DFT results

HSE06 hybrid DFT run on Cu2CoSiS4 (Pc) (remark: not the ground state) finished: formation energy from the elements = -0.71 eV/atom
DFT (PBEsol) run on As1 Nb1 O4 (I4₁/a, #88) finished: formation energy from the elements = -1.88 eV/atom
OFR2 run on Ta4AuC2S (P-6m2) (remark: doubtful: it includes the strain energy of another functional's geometry) finished: formation energy from the elements = -0.66 eV/atom
PET-MAD-S 1.6 (machine-learned potential) run on chalcopyrite MgSiN2 (I-42d) finished: formation energy from the elements = -1.36 eV/atom
PET-MAD-S 1.6 (machine-learned potential) run on Mg2 Pb2 S1 Se1 Te2 (Pm, #6) finished: formation energy from the elements = -0.90 eV/atom
DFT (PBEsol) run on CaH2CdO2Cl2 (P3m1) finished: formation energy from the elements = -1.68 eV/atom
RPA@r2SCAN run on CsLiS (P-6m2) (remark: doubtful: it includes the strain energy of another functional's geometry) finished: formation energy from the elements = -1.41 eV/atom
DFT (PBEsol) run on Ag2AlGaO4 (P-3m1), 1 + 1 superlattice finished: formation energy from the elements = -1.69 eV/atom
r2SCAN meta-GGA run on Ta2AuGa (Cmm2) finished: formation energy from the elements = -0.10 eV/atom
HSE06 hybrid DFT run on Ba1 Cd1 Cu2 Zn1 (I4̄m2, #119) finished: formation energy from the elements = -0.08 eV/atom
optB86b-vdW run on Pd2NiIn4 (R-3m) (remark: doubtful: it includes the strain energy of another functional's geometry) finished: formation energy from the elements = -0.23 eV/atom
DFT-LDA run on ordered MoS₀.₅Se₁.₅ (C2/m, #12) (remark: doubtful: it includes the strain energy of another functional's geometry) finished: formation energy from the elements = -0.53 eV/atom
r2SCAN+D3(BJ) run on In3Ga5N8 (P3m1) finished: formation energy from the elements = -0.41 eV/atom
DFT (PBEsol) run on Hg5ZnS2Te4 (P3m1) finished: formation energy from the elements = -0.19 eV/atom
MACE-MPA-0 (machine-learned potential) run on Pt1 Y1 (P6₃/mmc, #194) finished: formation energy from the elements = -1.19 eV/atom; vs lab value: Pt1 Y1 (phase not stated): formation enthalpy -208 kJ/mol (298 K, high temperature calorimetry)
DFT-LDA run on WRh3 (Pm-3m) finished: formation energy from the elements = -0.25 eV/atom
MS0 run on K2 Nb1 O6 Ti1 (Fm3̄m, #225) finished: formation energy from the elements = -2.58 eV/atom
WC run on ordered In₀.₄Al₀.₆Sb (I4̄m2, #119) (remark: doubtful: it includes the strain energy of another functional's geometry) finished: formation energy from the elements = -0.10 eV/atom
r2SCAN meta-GGA run on ordered AlAs₀.₅Sb₀.₅ (P3m1, #156) finished: formation energy from the elements = -0.39 eV/atom
DFT-LDA run on InGaTe2 (Cm) finished: formation energy from the elements = -0.23 eV/atom
r2SCAN+rVV10 run on cubic double perovskite Sr₂AlNbO₆ finished: formation energy from the elements = -3.37 eV/atom
MS-B86bl run on Ir1 Ti1 (Cmmm, #65) (remark: doubtful: it includes the strain energy of another functional's geometry) finished: formation energy from the elements = -0.91 eV/atom
PET-OMat-S (machine-learned potential) run on YRuRh2C (P4/mmm) finished: formation energy from the elements = -0.42 eV/atom
HSE06 hybrid DFT run on ordered Ba₀.₅Sr₁.₅Zn (P4mm, #99) (remark: doubtful: it includes the strain energy of another functional's geometry) finished: formation energy from the elements = -0.10 eV/atom
DFT (PBEsol) run on Ir1 Sr2 (Fm3̄m, #225) finished: formation energy from the elements = -0.02 eV/atom
r2SCAN meta-GGA run on O4 Pb3 (Pbam, #55) finished: formation energy from the elements = -1.14 eV/atom; vs lab value: O4 Pb3 (P42/mbc): formation enthalpy -718.6 kJ/mol (298 K, Kubaschewski thermochemical tables)
MACE-MPA-0 (machine-learned potential) run on Ag2 Ba1 Mo1 S4 (I222, #23) (remark: not the ground state; doubtful: it relaxed to a cell whose proportions differ from the given one's by over 8%) finished: formation energy from the elements = -0.67 eV/atom
vdW-DF-cx run on Cd1 Pb4 S3 Se2 (I4mm, #107) finished: formation energy from the elements = -0.69 eV/atom
DFT-LDA run on As2 Hf1 Ru2 (I4/mmm, #139) finished: formation energy from the elements = -0.34 eV/atom
r2SCAN meta-GGA run on As1 Li1 Se2 (R3m, #160) finished: formation energy from the elements = -0.54 eV/atom
HSE06 hybrid DFT run on Al1 Pd8 (I4/mmm, #139) finished: formation energy from the elements = -0.39 eV/atom
DFT (PBEsol) run on Ta4V2C3 (P3m1) finished: formation energy from the elements = -0.58 eV/atom